HSE06+D3 predicts that LuAlTe3 in R3m has a volume per atom of 30.4 A^3/atom.
r2SCAN predicts that Au2Sn3 in P6_3/mmc, #194 has a volume per atom of 24.4 A^3/atom.
HSE06 gives ordered In0.8Ga0.2As in P2_1, #4 a volume per atom of 27.2 A^3/atom.
r2SCAN+rVV10 gives GdAgMg8Hg22Te32 in Cm, #8 a volume per atom of 34.1 A^3/atom.
r2SCAN gives C40 NbSi2 in P6422 a volume per atom of 14.6 A^3/atom. As measured, it has a volume of 14.60 Å³/atom (diffraction).
r2SCAN gives BIT in Pc, #7 a volume per atom of 12.9 A^3/atom. In the lab, Bi4Ti3O12 (Fmmm) shows a volume of 12.97 Å³/atom (diffraction).
r2SCAN predicts that VFe7RuPd in P4mm has a volume per atom of 12.5 A^3/atom.
r2SCAN gives IrAg53Au6Zn20 in R3m, #160 a volume per atom of 16.5 A^3/atom.
r2SCAN+rVV10 gives Fe8SnSe18 in P-1, #2 a volume per atom of 17.4 A^3/atom.
r2SCAN predicts that Hf9N10 in C2/m, #12 has a volume per atom of 12.0 A^3/atom.
r2SCAN predicts that SrCa2Al2N4 in Cc, #9 has a volume per atom of 13.9 A^3/atom.
r2SCAN+rVV10 gives magnesium metagermanate in Pnma, #62 a volume per atom of 10.7 A^3/atom. Measurements on MgGeO3 (C2/c) find a volume of 10.88 Å³/atom (293 K, diffraction).